First-principles data

ordered Ge<sub>1.5</sub>Si<sub>1.5</sub>N<sub>4</sub> (P-6), Sb<sub>Si</sub>, 1/6 substitution | DFT-LDA | calculated largest spacing between adjacent energy levels near the Fermi level 1.487 eV | calculated energy separation between the highest filled and lowest empty states 0.000 eV
orthorhombic lithium magnesium nitride | LAK | calculated largest spacing between adjacent energy levels near the Fermi level 3.227 eV | calculated energy separation between the highest filled and lowest empty states 3.227 eV [measured: LiMgN (alloy, Fm-3m): band gap = 3.2 eV (photoacoustic spectroscopy)]
ordered Cd<sub>0.5</sub>Zn<sub>0.5</sub>Se<sub>0.5</sub>S<sub>0.5</sub> (Pmm2) | DFT-LDA | calculated largest spacing between adjacent energy levels near the Fermi level 0.613 eV | calculated energy separation between the highest filled and lowest empty states 0.613 eV [measured: Cd0.5Zn0.5Se0.5S0.5 (wurtzite, P63mc): band gap = 2.45 eV (film, 300 K, optical transmission)]
ordered PbZr<sub>0.5</sub>Ti<sub>0.5</sub>O<sub>3</sub> (Pmm2) | AM05 | calculated largest spacing between adjacent energy levels near the Fermi level 2.340 eV | calculated energy separation between the highest filled and lowest empty states 2.340 eV
trisodium antimonate (P2/c), N<sub>O</sub> (5-fold site), 12.5% N doping | PBE+D3 (remark: doubtful) | calculated largest spacing between adjacent energy levels near the Fermi level 0.737 eV
Al<sub>3</sub>AsGa<sub>3</sub>P<sub>5</sub> (P1), neutral V<sub>Al</sub> (next to 1 As and 3 P), simulation box of 24 atoms | HSEsol | calculated largest spacing between adjacent energy levels near the Fermi level 1.128 eV | calculated energy separation between the highest filled and lowest empty states 0.000 eV
ferroelectric lithium metatantalate | HSE06@PBE | calculated largest spacing between adjacent energy levels near the Fermi level 5.722 eV | calculated energy separation between the highest filled and lowest empty states 5.722 eV [measured: band gap = 4.71 eV (UV absorption edge)]
ordered Ge<sub>0.2</sub>Si<sub>0.8</sub>C (I-4), Ga<sub>Ge</sub>, 1/4 substitution | PBE+D3(BJ) | calculated largest spacing between adjacent energy levels near the Fermi level 1.643 eV | calculated energy separation between the highest filled and lowest empty states 0.000 eV
C<sub>5</sub>PbSi<sub>4</sub> (I-4) | GFN1-xTB (tight binding) | calculated largest spacing between adjacent energy levels near the Fermi level 2.243 eV | calculated energy separation between the highest filled and lowest empty states 2.243 eV
ilmenite-type lithium metaarsenate | PBE+D4 | calculated largest spacing between adjacent energy levels near the Fermi level 3.531 eV | calculated energy separation between the highest filled and lowest empty states 3.531 eV
SeTeW, neutral V<sub>Te</sub> in a sheet, simulation box of 36 atoms | HSE | calculated largest spacing between adjacent energy levels near the Fermi level 1.614 eV | calculated energy separation between the highest filled and lowest empty states 1.614 eV
ordered Sn<sub>0.5</sub>Ge<sub>0.5</sub>Se<sub>0.5</sub>Te<sub>0.5</sub> (R3m) | GGA-PBE | calculated largest spacing between adjacent energy levels near the Fermi level 0.408 eV | calculated energy separation between the highest filled and lowest empty states 0.408 eV